Calculated properties

Crystal	Space group	System	Functional	Remark	Result	experimental value
(10-10) tungsten mononitride surface	#186	slab thickness = 5.0 Å	PBE	doubtful: it includes the strain energy of another functional's geometry	surface energy per unit area 1.05 J/m2	-
SnC2Si9	#8	-	PET-OMAD-S (machine-learned potential)	-	G_VRH 24.32 GPa; polycrystalline Young's modulus (Hill) 67.36 GPa; highest Γ-point phonon frequency of the simulation cell 937.0 cm^-1; polycrystalline Poisson's ratio ν (Hill average) 0.385; longitudinal sound velocity vl (polycrystalline) 6.291 km/s; transverse elastic wave velocity in the polycrystal 2.721 km/s	-
(0001) hexagonal tantalum disilicide surface	-	slab thickness = 6.6 Å	PBEsol	-	surface energy per unit area 2.59 J/m2	-
Al2RhRu	#123	-	SevenNet-0 (machine-learned potential)	-	G_VRH 62.64 GPa; polycrystalline Young's modulus (Hill) 170.3 GPa; stiffness matrix element C11 269.6 GPa; stiffness matrix element C12 173.2 GPa; stiffness matrix element C13 167.5 GPa; stiffness matrix element C33 260.5 GPa	-
(001) Ruddlesden-Popper barium orthoplumbate surface	-	slab thickness = 6.6 Å	PBE+D3(BJ)	-	E_vac − E_CBM 2.14 eV	-
Al6WTi	#12	-	r2SCAN	-	a-axis lattice constant 9.206 Å; b lattice parameter 3.778 Å; lattice parameter c 7.625 Å	-
Mo4Ge5Si3	#6	-	PW91	-	D(E) averaged from about 0.4 eV below to about 0.4 eV above EF 0.126 states/eV per atom	-
(100) GaZr2 surface	#140	slab thickness = 6.6 Å	optB88-vdW	-	D(E) averaged from about 0.2 eV below to about 0.2 eV above EF 1.245 states/eV per atom	-
HgZn4Se3Te2	R3m	(11-20) surface, 6.2 Å film	LDA	-	ionisation energy 5.61 eV	-
Ga6AsN5	#157	silicon substitutional on gallium (Si_Ga) (site 2 of 3), on 1 of 18 sublattice sites	PBEsol	doubtful: it includes the strain energy of another functional's geometry	substitutional energy 0.13 eV	-
Mo2W2Se6TeS	#156	-	PET-OMAD-S+D3(BJ) (machine-learned potential)	-	ΔEf -0.61 eV/atom	-
(11-20) wurtzite gallium(III) antimonide surface	#186	slab thickness = 8.5 Å	r2SCAN	-	ionisation energy 5.00 eV	GaSb (F-43m): ionisation energy 4.8 eV (photoemission threshold)
L10 NiCu	-	-	PBE	-	enthalpy of mixing ΔH_mix with respect to pure Fm-3m nickel and Fm-3m copper 48.35 meV atom⁻¹	-
SiPb	P63mc	(11-20) surface, 6.6 Å film	LDA	-	E_vac − EF 5.01 eV	-
(110) LiPS3 surface	#12	slab thickness = 5.6 Å	PBE	-	mean NN distance 2.125 Å; slab thickness d between the centres of the outermost atoms 3.290 Å; shortest interatomic contact 1.999 Å	-
Mg2Cd2ZnHgO6	Cm	-	r2SCAN	-	me* 0.18 m0	-
willemite-II trisilicon tetranitride	#220	neutral silicon vacancy (V_Si), supercell of 28 atoms, under silicon-rich conditions	rSCAN	doubtful: it includes the strain energy of another functional's geometry	defect formation energy 10.57 eV	-
AlIn2As3	#156	neutral aluminum vacancy (V_Al) (site 1 of 2), 48-atom supercell	PBE	-	mean outward relaxation of the nearest neighbours around the defect 0.005 Å; maximum change in position of a host atom 0.164 Å	-
(11-20) NiCuSeTe surface	#160	slab thickness = 7.3 Å	BLYP	doubtful: it includes the strain energy of another functional's geometry	surface energy per unit area -0.11 J/m2	-
TeSe7	#221	-	PET-OMAD-S (machine-learned potential)	doubtful: the cell and its end members may not have kept one structure	enthalpy of mixing ΔH_mix with respect to pure Pm-3m tellurium and Pm-3m selenium 9.760 meV atom⁻¹	-
(111) L12 Pt3Mn surface	#221	slab thickness = 4.5 Å	PW91	-	D(E) averaged from about 0.2 eV below to about 0.2 eV above EF 1.017 states/eV per atom; near-EF spin polarization -2.71 %; max. atomic spin moment ms 4.092 μB	-
InGaAsBi	R3m	(11-20) surface, 11.0 Å film	PET-OMat-S (machine-learned potential)	-	surface energy per unit area 0.35 J/m2	-
chalcopyrite CGSe	-	-	LDA	-	average volume per atom 20.9 Å³ per atom	volume 21.76 Å³/atom (293 K, diffraction)
Sn3SiGe4	#215	aluminum substitutional on silicon (Al_Si), on 1 of 4 sublattice sites	PBEsol	doubtful	D(E) averaged from about 0.4 eV below to about 0.4 eV above EF 0.125 states/eV per atom	-
Ga4AsN3	#215	-	PBEsol	-	average volume per atom 13.8 Å³ per atom	-
MoWO6	#38	-	HSE06@PBE	-	calculated lowest direct band-gap energy E_dir 2.515 eV	-
W2Se3S	Cm	-	PBE+D3(BJ)	-	average volume per atom 19.2 Å³ per atom	-
stibnite Sb2S3	Pnma	sheet, 1 layer	r2SCAN+D3(BJ)	-	cleavage energy 0.47 J/m2	-
SnBaO2	#14	-	SevenNet-l3i5+D3(BJ) (machine-learned potential)	-	ΔEf -2.09 eV/atom	-
VTiO4	#119	-	LDA	-	D(E) averaged from about 0.2 eV below to about 0.2 eV above EF 0.537 states/eV per atom; near-EF spin polarization 91.31 %; max. atomic spin moment ms 1.025 μB	-
(001) Mo6W surface	#12	slab thickness = 10.4 Å	RPBE	-	E_vac − EF 3.11 eV	-
LiNa2S3	#38	-	PBEsol	-	Li–neighbour distance averaged over the 6 closest atoms 2.773 Å	-